Comparing methods with experiment: volume

PbMn3(PO4)3 (Imma): expt.: 12.49 Å³/atom (296 K, diffraction) | calculated: r2SCAN+U 12.6 Å³/atom
fergusonite YNbO4: expt.: 12.36 Å³/atom (diffraction); 12.22 Å³/atom (diffraction) | calculated: DFT-PBE 12.58 Å³/atom; DFT-HSE06 12.23 Å³/atom; DFT-r2SCAN 12.31 Å³/atom; DFT-PBEsol 12.08 Å³/atom; DFT (LDA) 11.73 Å³/atom
YbAg2 (Imma): expt.: 22.93 Å³/atom (diffraction) | calculated: DFT-r2SCAN 22.24 Å³/atom
C20H6F10N2 (P-1): expt.: 11.36 Å³/atom (293 K, diffraction) | calculated: r2SCAN+rVV10 10.44 Å³/atom
C8H4N8 (P21): expt.: 11.17 Å³/atom (100 K, diffraction) | calculated: r2SCAN+rVV10 10.7 Å³/atom
GaSeBr7 (Pc): expt.: 33.69 Å³/atom (208 K, diffraction) | calculated: r2SCAN+rVV10 33.39 Å³/atom; rev-vdW-DF2 33.45 Å³/atom; r2SCAN+D3(BJ) 33.73 Å³/atom; SevenNet-l3i5+D3(BJ) (machine-learned potential) 33.66 Å³/atom
wolframite InTaO4: expt.: 11.98 Å³/atom (diffraction) | calculated: PBE0 12.06 Å³/atom; DFT-PBE 12.48 Å³/atom; DFT (LDA) 11.73 Å³/atom; DFT-HSE06 12.06 Å³/atom; DFT-PBEsol 12.11 Å³/atom
AgMo3O4(PO4)3 (P-1): expt.: 13.05 Å³/atom (diffraction) | calculated: r2SCAN+U 13.23 Å³/atom